First-principles data

Q: What does PBEsol+U give for substitutional Hf on the Ta site in GdTaO4 [P2/c] (doped with 25% hafnium)?
A: The total magnetic moment per cell is 27.05 μ_B and the maximum site-projected spin moment is 6.847 μ_B.

Task: estimate the WC result for a neutral missing O atom (next to 2 H) in kieserite-type H2NiSeO5 (36-atom simulation cell, with respect to the elemental phases) (remark: doubtful: it includes the strain energy of another functional's geometry).
Answer: defect formation energy 4.15 eV

Q: What does SevenNet-l3i5 (machine-learned potential) give for O substituting for S in In2GeSTe2 [I4mm] (1 in 5)?
A: The energy of substitution is -1.32 eV.

Task: estimate the mBEEF result for a (10-10)-oriented YPd2Sn surface [P63/mmc] (slab thickness = 3.9 Å).
Answer: workfunction 3.67 eV

Q: What does r2SCAN+rVV10 give for Zr5AlPb2 [I4/mcm]?
A: The density of states within about 0.4 eV of the Fermi energy is 0.882 states/eV per atom.

Task: estimate the SevenNet-l3i5 (machine-learned potential) result for VFePtPd [I-4m2].
Answer: lowest optical phonon frequency at Γ (imaginary shown as negative) -102.8 cm⁻¹

Task: estimate the PBEsol result for AgSbS2 [P2/c].
Answer: atomic volume 20.8 A^3/atom
Experimentally, AgSbS2 (C2/c) has a volume of 23.17 Å³/atom (diffraction).

Task: estimate the rMS-RPBEl result for substitutional Mo on the vanadium site (13-fold site) in V2P [Pnma] (1 of 16 replaced) (remark: doubtful: it includes the strain energy of another functional's geometry).
Answer: energy of substitution 0.68 eV